Computed values

zinc-blende ZnS, 5 GPa
functional: PET-OMat-S (machine-learned potential)
cell volume per atom: 19.0 Å3/atom
experiment: ZnS (F-43m) at ambient pressure: volume 20.51 Å³/atom (diffraction)

CsCl-type MgPd (Pm-3m)
functional: optB88-vdW
cell volume per atom: 16.3 Å3/atom
experiment: volume 15.78 Å³/atom (diffraction)

orthorhombic NbWSi$_4$ (Cmmm)
functional: DFT (r2SCAN)
cell volume per atom: 14.0 Å3/atom

NbTa2 (P-3m1)
functional: DFT (PBEsol)
cell volume per atom: 17.6 Å3/atom

CaF2 (Fm-3m)
functional: DFT (r2SCAN)
cell volume per atom: 13.5 Å3/atom
experiment: volume 13.58 Å³/atom (diffraction)

cubic potassium cesium antimonide (Fm$\bar{3}$m), 1.5 GPa
functional: DFT (PBEsol)
cell volume per atom: 35.8 Å3/atom

rock-salt strontium monoselenide (Fm$\bar{3}$m)
functional: PBE+D3(BJ)
cell volume per atom: 30.5 Å3/atom
experiment: volume 30.23 Å³/atom (diffraction)

LaYRu6B4 (P6/mmm)
functional: PET-OMAD-S (machine-learned potential)
cell volume per atom: 13.1 Å3/atom

rutile-type palladium difluoride
functional: PET-OMAD-S (machine-learned potential)
cell volume per atom: 13.4 Å3/atom
experiment: volume 13.87 Å³/atom (diffraction)

tetragonal K$_2$MgI$_4$ (I4/mmm)
functional: optB88-vdW
cell volume per atom: 40.5 Å3/atom

hexagonal CuIr (P$\bar{6}$m2)
functional: PET-OMAD-S (machine-learned potential)
cell volume per atom: 13.0 Å3/atom

YScIn2N4 (P4mm)
functional: PET-OMat-S (machine-learned potential)
cell volume per atom: 13.2 Å3/atom

AlBNAs (R3m)
functional: PET-OMat-S (machine-learned potential)
cell volume per atom: 12.7 Å3/atom

rhombohedral BeZnSe$_2$ (R3m), +0.5% (0001) biaxial strain
functional: WC
cell volume per atom: 19.8 Å3/atom

tetragonal YGaN$_2$ (P$\bar{4}$m2), -3% (001) biaxial strain
functional: DFT (r2SCAN)
cell volume per atom: 14.4 Å3/atom

Nb (Im-3m)
functional: DFT (PBEsol)
cell volume per atom: 17.5 Å3/atom
experiment: volume 18.07 Å³/atom (diffraction)